r²SCAN predicts that Pt3 Sn1 [I4/mmm] has a cell volume per atom of 16.4 A^3/atom. Experiment gives Pt3 Sn1 (Pm-3m) a volume of 16.00 Å³/atom (diffraction). r²SCAN+rVV10 predicts that HgGa4As4Se [R3m] has a cell volume per atom of 23.6 A^3/atom. r²SCAN predicts that O32 P1 Ru1 Sn2 Zr12 [I-42m] has a cell volume per atom of 11.2 A^3/atom. r²SCAN+rVV10 gives Hg3 Se16 W8 [P-3m1] a cell volume per atom of 22.4 A^3/atom. r²SCAN gives Mn1 Rh1 Te1 [F-43m] a cell volume per atom of 19.3 A^3/atom. r²SCAN+rVV10 gives Ca4 Mg2 O4 Ru1 [I4/mmm] a cell volume per atom of 14.5 A^3/atom. r²SCAN gives K2MoTe2 [Cmce] a cell volume per atom of 35.0 A^3/atom. r²SCAN predicts that NbNi5Zn2Sb2 [I4/mmm] has a cell volume per atom of 14.8 A^3/atom. r²SCANh predicts that Li4 O22 Po1 Ta7 [R-3] has a cell volume per atom of 12.2 A^3/atom. r²SCAN0 gives Ba35 Be1 O36 [P3m1] a cell volume per atom of 20.2 A^3/atom. r²SCAN gives KTa(PO4)2 [C2/m] a cell volume per atom of 15.0 A^3/atom. r²SCAN gives Ag1 Sc2 Zn1 [Fm-3m] a cell volume per atom of 19.3 A^3/atom. HSE06+D3 gives Ca2 Sn3 Sr1 Te6 [P-3m1] a cell volume per atom of 31.6 A^3/atom. r²SCAN predicts that CdZnP4 [P21/c] has a cell volume per atom of 21.4 A^3/atom. HSE gives Cu1 Ir2 K1 S4 [P-3m1] a cell volume per atom of 19.2 A^3/atom. r²SCAN gives Ba3 Ga3 Ge2 O14 Pa1 [P321] a cell volume per atom of 15.5 A^3/atom. r²SCAN+rVV10 gives La4 Se1 [P4/nmm] a cell volume per atom of 36.2 A^3/atom. HSE predicts that As2 Be1 Si1 [Pmc2_1] has a cell volume per atom of 18.9 A^3/atom. r²SCAN+U+rVV10 gives Ba16 I48 Rb1 V7 [P-1] a cell volume per atom of 40.0 A^3/atom. HSE06+D3 predicts that Ga2 S3 Se1 Zn1 [Pnma] has a cell volume per atom of 21.3 A^3/atom. HSE gives Ag2 Cd1 S3 Se1 Si1 [Cm] a cell volume per atom of 23.3 A^3/atom. rev-vdW-DF2 gives Nb1 Pd1 Se1 Ta6 [P4/nmm] a cell volume per atom of 17.9 A^3/atom. HSE gives Nd2 O7 Si2 [P-1] a cell volume per atom of 12.7 A^3/atom. When Nd2 O7 Si2 (P212121) is measured, the volume is 13.84 Å³/atom (diffraction). r²SCAN gives Al1 Co1 La1 [P4/nmm] a cell volume per atom of 20.7 A^3/atom.